Simulation summary

Se₁₀Sn₃Ti₂ (C2/m) by MS1 → density of states within about 0.4 eV of the Fermi level 0.339 states/eV per atom
HfIr₂Mn(110) surface (Fm3̄m), 6.7 Å thick film by r²SCAN → work function 4.61 eV
HfZrTi4N6 (Cm) by r²SCAN → density of states within about 0.4 eV of the Fermi level 0.392 states/eV per atom, energy of mixing from HfTi2N3 and ZrTi2N3 in the C2/m structure 0.748 meV/atom
MgSe₂Zn (P3m1), neutral Vac_Se (site 4 of 6), 36-atom simulation cell, with respect to the elemental phases by r²SCAN → defect formation energy 4.38 eV
hexagonal perovskite Ba₃CaO₉Ru₂, neutral Caᵢ, 30-atom simulation cell, with respect to the elemental phases by PBEsol (remark: not the ground state) → defect formation energy -0.58 eV
In₂IrO₆ (Pnnm) by HSE06 (remark: doubtful: it includes the strain energy of another functional's geometry) → energy of formation -0.98 eV/atom
TiZrCN (R3m), Se substituting for N, 1 in 7 by optB86b-vdW → density of states within about 0.4 eV of the Fermi level 0.328 states/eV per atom
Al₂CoCu₃Hf₂ (P3m1), neutral Vac_Al (next to 3 Co and 3 Cu), 32-atom simulation cell, with respect to the elemental phases by HSE06 (remark: doubtful: it includes the strain energy of another functional's geometry) → defect formation energy 3.62 eV
CoEuGe₃ (I4mm) by HSE06 → density of states within about 0.2 eV of the Fermi level 0.304 states/eV per atom, spin polarisation near the Fermi level 15.42 %, largest spin moment on one atom 6.880 μB
Au₇PtTi (Imm2) by HSE06 → computed band gap 0.00 eV
Na₂O₆TeTi (R3̄) by r²SCAN → hole mass (harmonic mean over directions) 2.358 m_e
AgGaSc (P31m), Cu_Ag (next to 3 Ga and 6 Sc), substituted fraction x = 1/9 by PBEsol → density of states within about 0.4 eV of the Fermi level 0.476 states/eV per atom
rock-salt PoSr by r²SCAN → lattice constant a 6.857 Å, density 6.110 g/cm³, mean distance to the nearest neighbour 3.429 Å, mean distance from Po to its 6 nearest neighbours 3.429 Å; vs expt.: a = 6.796 Å, density 6.3 g/cm³ (halite type)
MgZrTiO5 (C2/m), (100) surface, 10.0 Å film by HSEsol → ionization energy 8.32 eV
Fe₆GaSi (P4/mmm), Al_Ga, substituted fraction x = 1/4 by PBEsol → lattice constant a 3.953 Å, lattice constant c 5.611 Å, mean distance from the doped site to its 8 nearest neighbours 2.454 Å, change in volume per atom -0.085 %
InIr(010) surface (C2/m), 4.4 Å thick film by LDA → work function 4.79 eV
Cd3ZnSe3Te (R3m), As substituting for Te, 1 in 4 by r²SCAN → lattice constant a 8.598 Å, lattice constant c 10.61 Å, mean distance from the doped site to its 4 nearest neighbours 2.536 Å, change in volume per atom -1.483 %
AlGa₂Pt₂ (P3̄m1), Si_Ga, substituted fraction x = 1/18 by r2SCAN+SOC (remark: doubtful: it includes the strain energy of another functional's geometry) → substitution energy 0.41 eV
tau-AlMn (P4/mmm), Ga_Al, substituted fraction x = 1/16 by r²SCAN (remark: doubtful: the k-mesh, or the interpolation on it, may be too coarse) → lattice constant a 2.724 Å, lattice constant c 3.593 Å
Cr₅MnRh₆ (Cmmm), Cu_Cr (site 3 of 3), substituted fraction x = 1/15 by PBEsol (remark: not the ground state; doubtful) → density of states within about 0.4 eV of the Fermi level 1.050 states/eV per atom, net spin moment of the cell 0.070 μB, largest spin moment on one atom 2.775 μB, spin polarisation near the Fermi level 11.11 %
CaO₃Sn(112̄0) surface (R3̄), 11.0 Å thick film by optB86b-vdW → computed band gap 2.39 eV; vs expt.: bulk CaO3Sn (R-3): band gap 4.4 eV (powder, optical absorption)
Mo₃ReS₁₀Ta (Cm), isolated sheet, 1-layer-thick film by HSE12s → computed smallest direct gap 1.248 eV
CrPPd(101̄0) surface (P6̄2m), 10.9 Å thick film by r²SCAN → surface energy 1.35 J/m2
Co₃NiP₄ (Pm), neutral Vac_P (next to 4 Co and 2 Ni), supercell size: 32 atoms by r²SCAN → mean outward shift of the defect site's first shell of neighbours 0.107 Å, largest shift of a host atom 0.140 Å
As₂Pd₇Sb₂Zn (C2/m), In_Zn, substituted fraction x = 1/4 by PBEsol → lattice constant a 5.448 Å, lattice constant b 5.446 Å, lattice constant c 15.22 Å, mean distance from the doped site to its 12 nearest neighbours 2.791 Å, change in volume per atom 0.749 %
Mo₂Sb₃(100) surface (C2/m), 11.8 Å thick film by r²SCAN → mean distance to the nearest neighbour 2.731 Å, distance between the film's outermost nuclei 10.31 Å, shortest distance between two atoms 2.678 Å
Ca3YZr2N6 (C2/m) by r²SCAN → lattice constant a 5.837 Å, lattice constant b 10.11 Å, lattice constant c 5.951 Å, density 4.760 g/cm³, mean distance to the nearest neighbour 2.316 Å, β of the conventional cell 109.1 °
TaW2MoP4 (P3m1), S substituting for P (next to 3 Mo and 3 W), 1 in 16 by r2SCAN+D3(BJ)-ATM → substitution energy 0.66 eV
TaMo7N8 (Cm) by PBEsol → density of states within about 0.4 eV of the Fermi level 0.424 states/eV per atom
Cr5B6 (Cmmm), Ni substituting for Cr (site 2 of 3), 1 in 20 by r²SCAN (remark: doubtful: it includes the strain energy of another functional's geometry) → substitution energy 0.67 eV
O₄VY (I4₁/amd) by TASK → computed band gap 3.92 eV; vs expt.: band gap 3.8 eV (zircon, single crystal, optical absorption and reflectance)
Ga₄In₂SeTe₅, neutral Se_Te (site 5 of 5) in a sheet, supercell size: 36 atoms by HSE06 (remark: doubtful) → electron affinity 3.41 eV